Calculated properties

At the DFT (PBEsol) level, ZnAl₂SnN₄ (Pm) shows a volume per atom of 12 Å3/atom.
When FeSn2 (I4/mcm) is measured, the volume is 18.97 Å³/atom (diffraction). At the DFT (PBEsol) level, FeSn2 (Fmmm) shows a volume per atom of 18 Å3/atom.
At the SCAN+rVV10 level, Ta₂AlC MAX phase ((101̄0) in-plane biaxial strain of +2.4%) shows a volume per atom of 14 Å3/atom.
According to hybrid DFT (HSE06), SrLi₂ (P6/mmm) has a volume per atom of 34 Å3/atom.
According to vdW-DF, HfV₂Si₆ (C222) has a volume per atom of 15 Å3/atom.
According to DFT-LDA, B₅P₃Sb₂ (R3m) has a volume per atom of 14 Å3/atom.
When Cu2HgSnSe4 (I-42m) is measured, the volume is 24.25 Å³/atom (diffraction). At the MACE-MPA-0 (machine-learned potential) level, stannite Cu₂HgSnSe₄ shows a volume per atom of 26 Å3/atom.
According to HISS, LaRh₂Si₂N (I4/mmm) ((100) in-plane biaxial strain of +4.5%) has a volume per atom of 16 Å3/atom.
In experiments on NaSr4B3N6 (Im-3m), the volume is 15.48 Å³/atom (diffraction). At the SG4 level, NaSr₄B₃N₆ (Im3̄m) shows a volume per atom of 15 Å3/atom.
According to r²SCAN+SOC, Ta2NbC2 (C2/c) has a volume per atom of 13 Å3/atom.
According to DFT (PBEsol), CuAl7 (P4/mmm) has a volume per atom of 15 Å3/atom.
Measurements on unstrained Pt (Fm-3m) find a volume of 15.08 Å³/atom (diffraction). At the GFN1-xTB (tight binding) level, Pt (Fm3̄m) (uniaxial [111] strain of +1%) shows a volume per atom of 17 Å3/atom.
At the MACE-MPA-0 (machine-learned potential) level, Co2Al2SiGe (Imma) shows a volume per atom of 14 Å3/atom.
At the PET-OMAD-S (machine-learned potential) level, Sc₆Ga₂O (Fm3̄m) shows a volume per atom of 18 Å3/atom.
At the DFT-LDA level, LiBaInBi2 (I-4m2) shows a volume per atom of 30 Å3/atom.
According to DFT (r2SCAN), PtGeSi (P4/nmm) has a volume per atom of 17 Å3/atom.